According to HSE06, Zn5HgS6 in P3m1 has a calculated minimum direct band gap of 2.172 eV.
According to PBE, InB2N2Sb in Cm (at 6 GPa) (remark: doubtful: the gap is so narrow that the bands may be crossed or inverted) has a calculated minimum direct band gap of 0.569 eV.
According to HSE06@PBE, HfZr3S8 in P1 (-0.8% uniaxial strain along [100]) has a calculated minimum direct band gap of 2.050 eV.
According to PBE0@PBE, ordered Si0.5Ge0.5 in R-3m (-0.5% biaxial strain in the (11-20) plane) has a calculated minimum direct band gap of 2.077 eV.
According to PBE+D3(BJ), BaZn2As2 in Pnma (+1.5% uniaxial strain along [100]) has a calculated minimum direct band gap of 0.171 eV.
At the PBE level, PbB2SiO6 in R-3 shows a calculated minimum direct band gap of 4.658 eV.
At the HSE06 level, In8P3As5 in Pm (-2% biaxial strain in the (001) plane) shows a calculated minimum direct band gap of 0.778 eV.
According to HSE06, GeSi11 in P3m1 has a calculated minimum direct band gap of 2.103 eV.
According to HSE06@PBE, InGaAlN3 in P3m1 (+3.6% uniaxial strain along [0001]) has a calculated minimum direct band gap of 1.226 eV.
At the HSE06@PBE level, ordered GaSe0.5S0.5 in R3m (at 3 GPa) shows a calculated minimum direct band gap of 1.926 eV.
According to HSE06@PBE, Cd2SSe in P-4m2 (-2% uniaxial strain along [100]) has a calculated minimum direct band gap of 1.438 eV.
According to PBE0, Al3P2As in P3m1 (+2.25% shear strain between [1-100] and [11-20]) has a calculated minimum direct band gap of 3.983 eV.
At the HSE06@PBE level, Ga3Al3AsP5 in P1 (+4.5% shear strain between [100] and [001]) shows a calculated minimum direct band gap of 1.978 eV.
At the PBEsol level, LiNb2AgO6 in R32 (+2% uniaxial strain along [0001], other dimensions held) shows a calculated minimum direct band gap of 1.306 eV.
At the PBEsol level, a sheet of ScBCO (on the lattice of GaBCO) shows a calculated minimum direct band gap of 0.155 eV.
At the HSE06@PBE level, HfZrSi2O8 in I-4m2 (-1.6% uniaxial strain along [100]) shows a calculated minimum direct band gap of 7.505 eV.
At the HSEsol level, ZrGeO4 in P2_1/c shows a calculated minimum direct band gap of 3.965 eV.
Measurements on MgSiN2 (Pna21) find a smallest direct gap of 6.35 eV (film, optical transmittance). At the HSE06@PBE level, MgSiN2 in R3m (-1.5% biaxial strain in the (0001) plane) shows a calculated minimum direct band gap of 3.001 eV.
At the PBE level, Mg2TiGeO6 in R3 shows a calculated minimum direct band gap of 3.312 eV.
According to HSE06@PBE, ordered Hf0.75Zr0.25O2 in Pmm2 (on the lattice of Hf3GeO8) has a calculated minimum direct band gap of 6.466 eV.
At the SCAN level, α-CsPbI3 shows a calculated minimum direct band gap of 1.512 eV.
At the HSEsol level, YTlO3 in R32 (on the lattice of YInO3) shows a calculated minimum direct band gap of 2.705 eV.
At the PBE0@PBE level, LaYAl2O6 in I-42m (+3% biaxial strain in the (100) plane, other dimensions held) shows a calculated minimum direct band gap of 5.967 eV.
According to r2SCAN, ScB4Al3N8 in Pm has a calculated minimum direct band gap of 2.786 eV.
According to HSE06@PBE, Ge2NPO in Cc (+2.4% biaxial strain in the (001) plane) has a calculated minimum direct band gap of 3.264 eV.
According to HSE06, Sc2InN3 in P-3m1 has a calculated minimum direct band gap of 3.352 eV.
According to HSE06@PBE, Cd4Zn2Se3Te3 in Cm (-3.6% uniaxial strain along [010]) has a calculated minimum direct band gap of 1.000 eV.
In experiments on unstrained CdCl2 (R-3m), the band gap is 6.4 eV (single crystal, near-normal-incidence reflectance). According to LAK, CdCl2 in R-3m (-1.5% uniaxial strain along [1-100]) has a calculated minimum direct band gap of 4.543 eV.
At the PBE0@PBE level, ordered Hg0.5Zn0.5S in P3m1 shows a calculated minimum direct band gap of 1.950 eV.
According to PBEsol, calcite-type CdCO3 has a calculated minimum direct band gap of 3.455 eV.
Experiment gives In0.5Ga0.5N (alloy, wurtzite, P63mc) a band gap of 1.75 eV (film, 295 K, optical absorption). At the HSE06 level, GaInN2 in P4/nmm shows a calculated minimum direct band gap of 1.829 eV.
At the HSEsol level, YScAl2O6 in P-3m1 (on the lattice of YLuAl2O6) shows a calculated minimum direct band gap of 5.579 eV.